Calculated properties

Formula & Space group & Case & measured & Functional & Remark & Theoretical band gap E_g [eV] \\
\hline
triclinic Zn2Sn2BiAsSb2 & P1 & - & - & HSE06 & doubtful & 0.24 \\
trigonal Hf4SnS3Se7 & P3m1 & +0.8% uniaxial strain along [1-100] & - & HSE06+D3 & - & 0.97 \\
monoclinic C10H10Br6IN2P & C2/m & at 3 GPa & - & DD-r2SCANH & - & 2.22 \\
rhombohedral MgIn2HfO6 & R-3 & -1% uniaxial strain along [1-100] & - & HSE06 & - & 4.26 \\
MgCdZn4Se6 & P3m1 & - & - & HSE06 & - & 1.99 \\
hexagonal ScTe & P6_3/mmc & - & - & HISS & - & 0.00 \\
KH3Cu2S2O10 & C2/m & - & - & B3PW91 & - & 3.72 \\
monoclinic SrHg2InBi & C2/m & -1% biaxial strain in the (010) plane & - & HSE06 & - & 0.00 \\
monoclinic CdMnSe2 & Cm & - & - & HSE06 & - & 2.12 \\
C8O4Te2 & Pnnm & +3% biaxial strain in the (001) plane, other dimensions held & - & DSH & - & 2.97 \\
orthorhombic HfTi3SiC2 & Cmcm & - & - & LDA & - & 0.00 \\
Li3AgI4 & Pc & - & - & HSE06 & - & 4.14 \\
triclinic C18H12N4 & P-1 & - & - & HSE06+D3 & - & 2.35 \\
ScAu6Bi & P4/mmm & - & - & LDA & - & 0.00 \\
MnRh2In & P4/mmm & -2% biaxial strain in the (001) plane & - & HSE06 & - & 0.00 \\
monoclinic C5H10N2O6 & P2_1 & at 8 GPa & - & LDA & - & 4.48 \\
In7GaP2As6 & Pmm2 & +2% biaxial strain in the (001) plane, other dimensions held & - & GAM & - & 0.00 \\
monoclinic Fe2RuNi2Cu & C2 & spins parallel & - & LDA & - & 0.00 \\
trigonal La3TiAl2O9 & P-3m1 & -3% biaxial strain in the (11-20) plane & - & r²SCAN & - & 0.00 \\
hexagonal Mo2Ga2C & P6_3/mmc & - & band gap = 0 eV (metallic, no gap) & rSCAN & - & 0.00 \\
monoclinic Ag9Cu & C2/m & - & - & optPBE-vdW & - & 0.00 \\
monoclinic Hf2Zr2Se7Te & Cm & at 3 GPa & - & HSE06+D3(BJ) & - & 0.00 \\
Pd2TeSeO6 & Cm & +2% uniaxial strain along [010] & - & PBE0 & - & 3.41 \\
monoclinic La3AsS3 & P2_1/m & -1.6% uniaxial strain along [001] & - & HSE06 & - & 0.76 \\